Calculated properties

[DFT-PBEsol] triclinic Ag2CdZn3Ga2S8 (P1, triclinic), uniaxial [010] strain of +3%, laterally clamped: calculated band gap = 1.32 eV
[evGW0@r2SCAN] orthorhombic C2HgN2O2 (Cmce, orthorhombic): calculated band gap = 6.43 eV [measured: optical gap = 4.4 eV (optical measurement)]
[OFR2] orthorhombic CeCoSi2 (Cmcm, orthorhombic): calculated band gap = 0.00 eV
[HSE06+D3] triclinic C6H3I2NSe3 (P-1, triclinic): calculated band gap = 0.96 eV
[MS1] tetragonal Nb4Pt5Pd (P4/mmm, tetragonal): calculated band gap = 0.00 eV
[DFT-r2SCAN] orthorhombic CuGeP2 (Ama2, orthorhombic): calculated band gap = 0.00 eV
[r2SCAN0] hexagonal SrLiP (P6_3/mmc, hexagonal), using the SrLiAs cell parameters: calculated band gap = 3.00 eV
[DFT (LDA)] rhombohedral Ti4WC4N (R-3m, rhombohedral): calculated band gap = 0.00 eV
[TM] trigonal NiAgPd2In2 (P3m1, trigonal), -2% (11-20) biaxial strain: calculated band gap = 0.00 eV
[DFT-HSE06] rhombohedral Mn3Cr3Ge2 (R32, rhombohedral): calculated band gap = 0.00 eV
[DFT-PBEsol] monoclinic Ba3TaO6 (C2/m, monoclinic): calculated band gap = 0.00 eV
[DFT-HSE06] Lu2Si2O7 (C2/m), +1.12% shear strain between [001] and [010]: calculated band gap = 6.51 eV [measured: unstrained Lu2Si2O7 (C2/m): optical gap = 7.15 eV (10 K, exciton peak in synchrotron VUV luminescence excitation)]
[PBEsol+DMFT] CuClI (P-1): calculated band gap = 0.00 eV
[DFT-PBEsol] trigonal KAgPtF6 (P312, trigonal), -1% (0001) biaxial strain: calculated band gap = 1.99 eV
[DFT-HSE06] corundum-type Mg4Ta2O9 (P-3c1), +1.5% biaxial strain in the (0001) plane, other dimensions held: calculated band gap = 5.85 eV
[DFT-HSE06] trigonal Mo2CrNbN4 (P-3m1, trigonal): calculated band gap = 0.00 eV